Benchmark for Ba2H3I (P-3m1)

Lattice constant a: measured: 4.519 Å (single crystal, single-crystal X-ray diffraction) | calculated: DFT-HSE06 4.499 Å; DFT-r2SCAN 4.507 Å
Lattice constant c: measured: 8.118 Å (single crystal, single-crystal X-ray diffraction) | calculated: DFT-HSE06 8.09 Å; DFT-r2SCAN 8.087 Å